Within r2SCAN+rVV10, Au3 Sb1 Se4 in P-1 is found to have a ΔEf of -0.1 eV per atom.
Within r2SCAN+rVV10, lanthanum arsenide (La3As4) in P2/c is found to have a ΔEf of -1.6 eV per atom.
CuFeO2 in R3c was studied in r2SCAN+U, where its ΔEf equals -1.1 eV per atom. In the lab, CuFeO2 (R-3m) shows a formation enthalpy of -512.9 kJ/mol (298 K, Kubaschewski's thermochemical tables).
Bi2Mg10Te7 in Cmc21 was studied in r2SCAN+rVV10, where its ΔEf equals -0.8 eV per atom.
manganese zirconium sulfide (Mn3ZrS5) in Cm was studied in r2SCAN+rVV10, where its ΔEf equals -1.3 eV per atom.
Ti4Fe3RuRh3Sn4 in P-43m was studied in DFT (r2SCAN), where its ΔEf equals -0.5 eV per atom.
gallium titanium nitride (GaTiN2) in R3m was studied in DFT (r2SCAN), where its ΔEf equals -1.2 eV per atom.
Bi3 Cl1 O2 S1 Se1 in I4mm was studied in r2SCAN+rVV10, where its ΔEf equals -1.0 eV per atom.
Within DFT (r2SCAN), Mn3Co2Ge5 in P3m1 is found to have a ΔEf of -0.1 eV per atom.
Within r2SCAN+rVV10, nickel titanium telluride (Ni3TiTe5) in P-1 is found to have a ΔEf of -0.4 eV per atom.
Within DFT (r2SCAN), cesium barium iodide (Cs2BaI4) in R-3 is found to have a ΔEf of -1.9 eV per atom.
AuMoN in P4mm was studied in DFT (r2SCAN), where its ΔEf equals -0.1 eV per atom.
lanthanum gallium oxide (LaGaO2) in C2/m was studied in DFT (r2SCAN), where its ΔEf equals -2.7 eV per atom.
NbCo in Pm-3m was studied in DFT (r2SCAN), where its ΔEf equals -0.1 eV per atom.
Within r2SCAN+rVV10, K2C2N8·2H2O in P21/c is found to have a ΔEf of -0.5 eV per atom.
barium gallium selenide (Ba2GaSe3) in C2 was studied in DFT (r2SCAN), where its ΔEf equals -1.7 eV per atom.
Ba5CuC2O2 in Pm was studied in DFT (r2SCAN), where its ΔEf equals -1.1 eV per atom.
MnAu2Sn3 intermetallic in C222_1 was studied in DFT (r2SCAN), where its ΔEf equals -0.1 eV per atom.
zinc molybdenum nitride (Zn3MoN4) in I-42m was studied in DFT (r2SCAN), where its ΔEf equals -0.3 eV per atom.
Within DFT (r2SCAN), hafnium silicide (Hf3Si5) in Cmcm is found to have a ΔEf of -0.4 eV per atom.
Within DFT (r2SCAN), Ge1 Mn3 P4 in Cm is found to have a ΔEf of -0.2 eV per atom.
Within DFT (r2SCAN), Cr3Mn3In2 intermetallic in P4/mmm is found to have a ΔEf of 0.0 eV per atom.
Within DFT (r2SCAN), Fe3Co4In intermetallic in Im-3m is found to have a ΔEf of 0.0 eV per atom.
magnesium molybdate (MgMoO4) in P-1 was studied in DFT (r2SCAN), where its ΔEf equals -2.5 eV per atom. Measurements on MgMoO4 (C2/m) find a formation enthalpy of -329.9 kcal/mol (298 K).